First-principles data

GGA-PBEsol predicts that VAu$_2$ (Cmcm, orthorhombic) (biaxially strained by -0.5% in the (001) plane) has a lattice parameter a of 8.375 Å, a b-axis lattice constant of 4.755 Å, a unit-cell parameter c of 4.787 Å, a ρ$_{calc}$ of 15.50 g/cm³, an average nearest-neighbour interatomic distance of 2.730 Å and a shortest V nearest-neighbour distance of 2.730 Å. Experimentally, VAu2 (Cmcm) has a = 8.482, b = 4.81, c = 4.684 Å (diffraction, on the paper's own axes).